formula; symmetry; case; method; remark; computed energy band gap [eV]; measured
triclinic Au3(BN4O12)(NO2)4(NO3)12; P-1; -; HSE06+D3; -; 3.41; -
tetragonal Mg3CdSe4; I-42m; -; G0W0 with spin-orbit coupling; -; 3.72; -
HfZr2N4; I-42d; -; HSE06; -; 1.64; -
monoclinic La7Ga16WO36; Cm; -; HSE06; -; 1.75; -
Cu2CdSnSe2S2; C2; -; HSE06; -; 0.85; -
BaSr3Ti4O12; I4mm; -; an optimally tuned hybrid with spin-orbit coupling; -; 3.71; Ba0.25Sr0.75TiO3 (alloy, Pm-3m): band gap = 3.4 eV (film, UV-vis spectrophotometry)
rhombohedral NdGaTe2; R-3m; -; HSE06; 4f levels left out; 0.40; -
trigonal Nb2MoO6; P-31m; -; HSE06; -; 0.88; -
rhombohedral Mg17Zn9NiO27; R3m; -; HSE06; -; 4.57; -
monoclinic Al2Ge2O7; P2_1/c; -; HSE06; -; 5.43; -
Pr3Si2S8I; C2/c; -; HSE06; 4f levels left out; 3.51; -
cubic Ga3AlSb4; P-43m; -; DD-r2SCANH with spin-orbit coupling; -; 0.80; -
double perovskite strontium aluminum tantalate; Fm-3m; -; HSE06; -; 5.24; -
orthorhombic SnO (tin(II) oxide); Cmce; -; HSE06; -; 2.04; SnO (P4/nmm): band gap = 0.7 eV
rhombohedral Ag8ZrTe6; R-3; -; r2SCAN+rVV10; -; 0.21; -
CsGaP; C2/m; -; HSEsol; -; 0.92; -
triclinic BiZrO4; P-1; -; HSE06 with spin-orbit coupling; -; 2.26; -
orthorhombic SiSe (silicon monoselenide); Pnma; -; HSE06; -; 0.41; -
rhombohedral Ba2SrTeO6; R-3; -; r2SCAN+rVV10; -; 4.33; -
Cd3PCl3; P-3m1; -; HSE06; -; 2.92; Cd3PCl3 (phase not stated): optical gap = 2.7 eV (UV-visible absorption)
orthorhombic SnTe (stannous telluride); Pnma; start: HSE06; GW (G₀W₀@HSE06); -; 0.42; SnTe (Fm-3m): band gap = 0.18 eV
Li2Nb4O11; Cc; no spin; r2SCANh; -; 4.25; -
tetragonal Ga3Sb(NO2)4(NO3)16; I-4; -; DD-RSH-CAM with spin-orbit coupling; -; 6.15; -
monoclinic BiS2 (bismuth disulfide); C2/m; -; r2SCAN+rVV10; -; 1.30; optical gap = 1.1 eV (at an unstated temperature, by UV-Vis-NIR spectroscopy)